Simulation summary

According to DFT (r2SCAN), Sr2CrMoO6 [I4/m] has a maximum atomic magnetic moment μ_max of 2.19 μB, a net magnetization of 0.20 T, an absolute spin polarisation at the Fermi level of 100 % and an energy of the lowest non-ferromagnetic order relative to the ferromagnetic state of 128 meV per magnetic atom.

At the r²SCAN+rVV10 level, MnAsSe4 [C2/m] shows a maximum atomic magnetic moment μ_max of 3.05 μB, a net magnetization of 0.21 T, an absolute spin polarisation at the Fermi level of 28 % and an energy of the lowest non-ferromagnetic order relative to the ferromagnetic state of 5 meV per magnetic atom.

According to r²SCAN+U, Ni2FeSbO6 [R3] has a maximum atomic magnetic moment μ_max of 3.96 μB, a net magnetization of 0.55 T and an energy of the lowest non-ferromagnetic order relative to the ferromagnetic state of -41 meV per magnetic atom.

According to B3LYP, Ba7TiW8O32 [I-4] (remark: the magnetic order is undecided) has a maximum atomic magnetic moment μ_max of 1.52 μB and a net magnetization of 0.03 T.

According to r²SCAN+U, KMoO(PO4)Cl [P4/nmm] has a maximum atomic magnetic moment μ_max of 0.42 μB, a net magnetization of 0.00 T and an energy of the lowest non-ferromagnetic order relative to the ferromagnetic state of -2 meV per magnetic atom. In experiments on KMoO(PO4)Cl (C2/m), the ordered moment is 0.54 μB (for Mo, 1.5 K, neutron powder diffraction).

At the optB88-vdW level, chromium diselenide (CrSe2) [P-3m1] shows a maximum atomic magnetic moment μ_max of 2.44 μB, a net magnetization of 0.42 T, an absolute spin polarisation at the Fermi level of 67 % and an energy of the lowest non-ferromagnetic order relative to the ferromagnetic state of 32 meV per magnetic atom.

At the DFT (r2SCAN) level, double perovskite Ba2NiMoO6 [Fm-3m] shows a maximum atomic magnetic moment μ_max of 1.66 μB, a net magnetization of 0.00 T and an energy of the lowest non-ferromagnetic order relative to the ferromagnetic state of -27 meV per magnetic atom. Measurements on it find an ordered moment of 2.04 μB (for Ni, by neutron diffraction, on a powder).

At the DFT (r2SCAN) level, Li2CuF4 [Pc] shows a maximum atomic magnetic moment μ_max of 0.77 μB, a net magnetization of 0.00 T and an energy of the lowest non-ferromagnetic order relative to the ferromagnetic state of -1 meV per magnetic atom.